Experimentally, Y2WO6 (P2/c) has a formation enthalpy of -2929 kJ/mol.
Task: estimate the DFT (r2SCAN) result for yttrium oxytungstate in P42/mnm, #136.
Answer: energy of formation -3.23 eV/atom

Q: What does r²SCAN+rVV10 give for U3TiSb5 in P63/mcm, #193?
A: The energy of formation is -0.68 eV/atom.

Task: estimate the r²SCAN+rVV10 result for C7H16AgN3O4 in P-1, #2.
Answer: energy of formation -0.27 eV/atom

Q: What does DFT (r2SCAN) give for HfNb2Si2 in P4/mbm, #127?
A: The energy of formation is -0.80 eV/atom.

Q: What does DFT (r2SCAN) give for CaFe2Al2C in P4/mmm, #123?
A: The energy of formation is -0.06 eV/atom.

Q: What does r²SCAN+U give for NaCoF4 in P21/c, #14?
A: The energy of formation is -2.49 eV/atom.

Task: estimate the DFT (r2SCAN) result for SrYPdSe3 in Cmcm.
Answer: energy of formation -1.70 eV/atom

Q: What does DFT (r2SCAN) give for La2CuZn in P4/mmm, #123?
A: The energy of formation is -0.20 eV/atom.

Q: What does DFT (r2SCAN) give for YSc4S4 in C2/m?
A: The energy of formation is -1.88 eV/atom.

Q: What does DFT (r2SCAN) give for ScPdPtZn in F-43m, #216?
A: The energy of formation is -0.93 eV/atom.

Task: estimate the r²SCAN+rVV10 result for RbKCdI4 in P21/m, #11.
Answer: energy of formation -1.28 eV/atom

Task: estimate the r²SCAN+rVV10 result for La4BiPSe2 in P2/m.
Answer: energy of formation -1.91 eV/atom

Task: estimate the r²SCAN+U+rVV10 result for TlMoBr5 in P-1, #2.
Answer: energy of formation -0.73 eV/atom

In the lab, ZrTiO4 (orthorhombic alpha-PbO2 type, disordered, Pbcn) shows a formation enthalpy of -2015 kJ/mol, or -3.481 eV/atom (powder, 298 K, oxide-melt solution calorimetry with tabulated oxide enthalpies).
Task: estimate the DFT (r2SCAN) result for ZrTiO4 in I41/a.
Answer: energy of formation -3.52 eV/atom

Task: estimate the DFT (r2SCAN) result for HfRu2Zn in P4/mmm, #123.
Answer: energy of formation -0.39 eV/atom

Q: What does DFT (r2SCAN) give for LiYbAlCl6 in P-31c, #163?
A: The energy of formation is -2.10 eV/atom.

Task: estimate the r²SCAN+U result for RbTlNpBr6 in P-31c, #163.
Answer: energy of formation -1.59 eV/atom

Q: What does DFT (r2SCAN) give for Sc3FeRu4 in P4/mmm, #123?
A: The energy of formation is -0.38 eV/atom.

Task: estimate the r²SCAN+rVV10 result for C11H10O2 in P21, #4.
Answer: energy of formation -0.17 eV/atom

Task: estimate the r²SCAN+U result for FeGe2O4 in Imma, #74.
Answer: energy of formation -1.28 eV/atom

Q: What does r²SCAN+rVV10 give for K2CeAg2Se4 in C2/m, #12?
A: The energy of formation is -1.25 eV/atom.

Task: estimate the DFT (r2SCAN) result for Mg2CuAl3 in P63/mmc, #194.
Answer: energy of formation -0.12 eV/atom

Task: estimate the r²SCAN+rVV10 result for Rb2Cu(O2)Cl4 in I4/mmm.
Answer: energy of formation -1.31 eV/atom

Q: What does DFT (r2SCAN) give for Y3C5 in P4/mmm, #123?
A: The energy of formation is -0.36 eV/atom.

Task: estimate the DFT (r2SCAN) result for CaGa2SiO6 in C2/c.
Answer: energy of formation -2.62 eV/atom

Task: estimate the DFT (r2SCAN) result for Ba2PdPtGa6 in R-3m, #166.
Answer: energy of formation -0.62 eV/atom

Q: What does DFT (r2SCAN) give for Mg3Hf2TiN6 in C2/m?
A: The energy of formation is -1.62 eV/atom.

Task: estimate the r²SCAN+U+rVV10 result for CuFe2Cl6 in Cc.
Answer: energy of formation -0.95 eV/atom

Q: What does r²SCAN+rVV10 give for Ge3BrCl5 in C2/m?
A: The energy of formation is -0.82 eV/atom.

Q: What does r²SCAN+U give for Na2SrUF8 in I-4m2, #119?
A: The energy of formation is -3.76 eV/atom.

Task: estimate the DFT (r2SCAN) result for Ca8CuIn2 in C2/m.
Answer: energy of formation -0.26 eV/atom

Task: estimate the r²SCAN+rVV10 result for BaCmCl5 in C2/c, #15.
Answer: energy of formation -2.81 eV/atom